Computed values

- fluorite-type PtAl2: r2SCAN formation energy per atom -0.97 eV atom⁻¹; vs measured: formation enthalpy = -252 kJ/mol (quoted from the de Boer and Pretorius compilations)
- LiGaSSe (#8): optB88-vdW (remark: doubtful: it includes the strain energy of another functional's geometry) formation energy per atom -0.95 eV atom⁻¹